DFT results

* hexagonal LaCu$_{2}$ (space group P6/mmm, hexagonal): SCAN lattice constant a 4.279 Å, lattice constant c 3.856 Å; vs measured: a = 4.346, c = 3.82 Å (300 K, powder X-ray diffraction)
* Be3Al2Si6O18 (space group P6/mcc): r²SCAN+D4 bulk modulus 184 GPa; vs measured: bulk modulus 176 GPa (beryl, single crystal, 298 K, adiabatic)
* monoclinic Pb$_{4}$FeSb$_{6}$S$_{14}$ (space group P2$_{1}$/c, monoclinic): RPBE (remark: it relaxed far from the starting structure) calculated band gap 0.26 eV
* LaB6 (space group Pm-3m): r²SCAN+rVV10 bulk modulus 183 GPa; vs measured: bulk modulus 173 GPa (CaB6 type)